Calculated properties

compound  space group  system  theory  result  lab value
Ga2AlNAs2  I-4m2  -  PBEsol  lowest ω_opt(Γ) (< 0 if imaginary) 70.83 cm⁻¹  -
ordered TiGe0.5Si0.5  P4/mmm, #123  at a pressure of 8 GPa  revTPSS  density of states within about 0.2 eV of the Fermi energy 0.544 states/eV per atom  -
ordered LiNb0.5Ta0.5Se3  R-3, #148  fixed Li2NbBiSe6 cell  PBEsol  mean NN distance 2.607 Å; ⟨dNN⟩ (Ta site, 8-fold coordination) 2.788 Å  -
Ti3VNi2  Fd-3m, #227  -  PBE  net magnetization 0.00 μ_B/atom  -
Zr4Nb2C3N3  P3m1  -  PBEsol  ρ_calc 7.423 g/cm3; mean NN distance 2.256 Å; unit-cell parameter a 3.211 Å; lattice parameter c 15.75 Å  -
CsSnClI2  Pmmm  -1% uniaxial strain along [010]  LAK  mh* (harmonic average over directions) 0.400 mₑ  -
LiSi2  P-3m1, #164  -  PBE  density of states within about 0.2 eV of the Fermi energy 0.397 states/eV per atom; avg. Fermi velocity vF 5.459 10⁵ m/s  -
Be3ZnSe4  P-43m  -  r²SCAN  heat of formation -0.89 eV/atom  -
cooperite (PtS)  -  (001) plane strained biaxially by +2%  GW (G0W0 from PBE)  calculated minimum direct band gap 1.270 eV  unstrained PtS (P42/mmc): band gap 1.4 eV (powder, diffuse reflectance)
ordered Hf0.25Zr0.25Ti0.5Si  Pm, #6  -  PBEsol  d_min(Hf–first shell) 2.618 Å; longest Hf bond length in the first coordination shell 2.842 Å  -
ZrSe2  -  atomically thin sheet, fixed PtSe2 cell  revPBE  CBM depth below vacuum 5.06 eV  -
SiO2  P6222  -2.25% uniaxial strain along [0001]  PET-MAD-S 1.6 (machine-learned potential)  strain energy Es 2.020 meV atom⁻¹; uniaxial normal stress (compression negative) -2.077 GPa  -